{"compound": "Hf4ZnAlO2", "space_group": "P-6m2", "method": "DFT (PBEsol)", "remark": "doubtful: it relaxed to a cell whose proportions differ from the given one's by over 8%; without LO-TO splitting", "top zone-centre optical mode [cm⁻¹]": 443}
{"compound": "Sr2MnSnO6", "space_group": "I4/m", "method": "r2SCAN meta-GGA", "remark": "doubtful", "directionally averaged hole effective mass (harmonic mean) [m_e]": 1.572}
{"compound": "PdCu2", "space_group": "I4/mmm", "method": "HSE06 hybrid DFT", "D(E) averaged from about 0.2 eV below to about 0.2 eV above EF [states/eV per atom]": 0.183, "average Fermi velocity [10⁵ m/s]": 11.97}
{"compound": "MgGeSe2", "space_group": "P-3m1", "method": "DFT-LDA", "computed minimum direct energy gap [eV]": 0.751}
{"compound": "RbAuC2", "space_group": "P4/mmm", "method": "r2SCAN meta-GGA", "remark": "without LO-TO splitting", "top zone-centre optical mode [cm⁻¹]": 2023, "expt.": "highest zone-centre phonon 1991 cm⁻¹ (powder, Raman)"}
{"compound": "Sc3PtZn2", "space_group": "P-3m1", "method": "DFT (PBEsol)", "E_f [eV atom⁻¹]": -0.69}
{"compound": "HfSn2O6", "space_group": "P-31m", "method": "DFT-LDA", "computed minimum direct energy gap [eV]": 2.984}
{"compound": "PbSi2Ge2", "space_group": "Cm", "system": "on the lattice of SnSi2Ge2", "method": "r2SCAN meta-GGA", "remark": "doubtful: the gap is so narrow that the bands may be crossed or inverted", "computed band gap [eV]": 0.02}
{"compound": "Sr2ZnAl6", "space_group": "C2/m", "method": "DFT (PBEsol)", "computed band gap [eV]": 0.00}
{"compound": "Cu2HgSnSe2Te2", "space_group": "Fmm2", "method": "PET-OMat-S (machine-learned potential)", "modulus of rigidity (Hill average) [GPa]": 18.55, "isotropic Young's modulus in the Voigt–Reuss–Hill (VRH) scheme [GPa]": 49.23, "maximum zone-centre vibrational frequency of the computational cell [cm⁻¹]": 194.8, "Poisson's ratio νH in the Hill approximation": 0.327, "polycrystalline longitudinal elastic wave velocity vl [km/s]": 3.379, "polycrystalline shear wave velocity [km/s]": 1.714}
{"compound": "MgGeP2", "space_group": "P-4m2", "method": "vdW-DF-cx", "computed minimum direct energy gap [eV]": 0.252, "expt.": "MgGeP2 (sphalerite, F-43m): band gap 2.0 eV"}
{"compound": "ordered Sn0.25Si0.75", "space_group": "P3m1", "system": "-1% uniaxial strain along [0001]", "method": "r2SCANh", "computed minimum direct energy gap [eV]": 0.745}
{"compound": "ScNbP2", "space_group": "R3m", "method": "DFT (PBEsol)", "elastic stiffness coefficient c33 [GPa]": 253.7, "elastic stiffness coefficient c44 [GPa]": 122.5, "Poisson's ratio νH in the Hill approximation": 0.245, "polycrystalline longitudinal elastic wave velocity vl [km/s]": 7.272, "polycrystalline shear wave velocity [km/s]": 4.224, "Debye temperature ΘD from the average sound velocity [K]": 545.3}
{"compound": "orthorhombic CsPbBr3", "system": "+2.4% uniaxial strain along [100]", "method": "HLE16", "remark": "doubtful", "one-third of the trace of the high-frequency dielectric tensor": 2.973, "long-wavelength refractive index n∞ averaged over polarisation directions": 1.724}
{"compound": "NaMgAs", "space_group": "P-6m2", "method": "DFT (PBEsol)", "D(E) averaged from about 0.2 eV below to about 0.2 eV above EF [states/eV per atom]": 0.062}
{"compound": "AlBiSe2", "space_group": "C2/c", "system": "on the lattice of AlBiS2", "method": "r2SCAN meta-GGA", "D(E) averaged from about 0.4 eV below to about 0.4 eV above EF [states/eV per atom]": 0.107, "maximum zone-centre vibrational frequency of the computational cell [cm⁻¹]": 423.4}